DFT results

- B11 ZrAg (space group P4/nmm, no. 129), -1.5% equibiaxial strain in (100): PET-OMAD-S (machine-learned potential) volume per atom 19.2 Å^3/atom; vs experiment: unstrained ZrAg (P4/nmm): volume = 19.85 Å³/atom (diffraction)
- NaCl-type AgI, +0.8% equibiaxial strain in (001): DFT (PBEsol) volume per atom 27.0 Å^3/atom; vs experiment: unstrained AgI (P6mm): volume = 34.45 Å³/atom (diffraction)